We ran PET-OMat-S (machine-learned potential) on Ag3Pt (No. 221) and found that its shear modulus (Hill average) is 35.87 GPa, its Young's modulus (Hill average) is 97.97 GPa, its elastic constant C11 is 148.0 GPa, its elastic constant C12 is 108.3 GPa, its elastic constant C44 is 53.24 GPa and its Poisson's ratio (Hill average) is 0.366.

When 4H-SiC (No. 186) (biaxially strained by -0.5% in the (0001) plane) is calculated with GLLB-SC, the computed smallest direct gap is 4.701 eV. Experimentally, unstrained SiC (cubic, F-43m) has a smallest direct gap of 6.0 eV (300 K).

We ran MACE-MPA-0+D3(BJ) (machine-learned potential) on ordered Sb2S1.5Se1.5 (No. 26) and found that its volume is 25 Å³/atom.

When NiP (No. 194) is calculated with AM05, the density of states within about 0.2 eV of the Fermi level is 0.419 states/eV per atom and the mean Fermi velocity is 5.872 10⁵ m/s.

When Nb5Ti (No. 10) is calculated with PBE, the mean distance from the Ti site to its 14 nearest neighbours is 3.029 Å.

When InSc2YN4 (No. 119) (+1.6% strain along [110], no Poisson relaxation) is calculated with LDA, the computed smallest direct gap is 0.605 eV.

When ZnBaRb2F6 (No. 123) is calculated with PBEsol, the volume is 20 Å³/atom.

We ran rev-vdW-DF2 on rock-salt ZrN (Fm-3m) and found that its volume is 12 Å³/atom. As measured, it has a volume of 11.99 Å³/atom (diffraction).